How well do first-principles methods describe Eu2Re6S11 (R-3c)?

Volume: measured: 19.55 Å³/atom (diffraction) | calculated: DFT-r2SCAN 19.71 Å³/atom